Simulation summary

r2SCAN meta-GGA predicts that WNiOs<sub>2</sub> intermetallic (space group Cmcm, no. 63) has an average volume per atom of 13.5 Å^3/atom. r2SCAN meta-GGA predicts that ordered Sn<sub>0.5</sub>Si<sub>0.5</sub>O<sub>2</sub> (space group I4<sub>1</sub>/a, no. 88) has an average volume per atom of 9.7 Å^3/atom. r²SCAN+rVV10 gives Na<sub>3</sub>VO<sub>4</sub> (trisodium vanadate) (space group Pmn2<sub>1</sub>, no. 31) an average volume per atom of 14.5 Å^3/atom. HSE06 hybrid DFT predicts that barium zinc fluoride (Ba<sub>2</sub>ZnF<sub>6</sub>) (space group Fm-3m, no. 225) has an average volume per atom of 15.3 Å^3/atom. r²SCAN+rVV10 predicts that Ag3SeBr (space group P21/m) has an average volume per atom of 21.6 Å^3/atom. HSE06+D3 predicts that Sr3Pb5TeBr14 (space group Imm2) has an average volume per atom of 29.8 Å^3/atom. r2SCAN meta-GGA predicts that In2W2O7 (space group P-1) has an average volume per atom of 17.4 Å^3/atom. r2SCAN meta-GGA predicts that LiCu2VO4 (space group I-42m) has an average volume per atom of 11.1 Å^3/atom. r2SCAN meta-GGA predicts that FeNiPtGe (space group Pmmm) has an average volume per atom of 13.0 Å^3/atom. r2SCAN meta-GGA predicts that KSnF<sub>3</sub> (potassium trifluorostannate(II)) (space group P-1, no. 2) has an average volume per atom of 18.6 Å^3/atom. Measurements on KSnF3 (P-1) find a volume of 19.00 Å³/atom (293 K, diffraction). r2SCAN meta-GGA gives Ba<sub>2</sub>Sr intermetallic (space group Cmmm, no. 65) an average volume per atom of 61.8 Å^3/atom. r2SCAN meta-GGA gives La<sub>4</sub>Th intermetallic (space group R-3m, no. 166) an average volume per atom of 35.7 Å^3/atom. HSE06 hybrid DFT predicts that potassium sodium aluminum hydride (K<sub>2</sub>NaAlH<sub>6</sub>) (space group Fm-3m, no. 225) has an average volume per atom of 13.2 Å^3/atom. r2SCAN meta-GGA gives ScIrSb (space group F-43m) an average volume per atom of 20.9 Å^3/atom. GGA-PBEsol gives Zr6PdPb2 (space group P-62m) an average volume per atom of 21.9 Å^3/atom. r²SCAN+rVV10 predicts that I1 Mn1 Sb1 Se2 (space group C2/m, no. 12) has an average volume per atom of 27.0 Å^3/atom. Experiment gives it a volume of 27.15 Å³/atom (153 K, diffraction).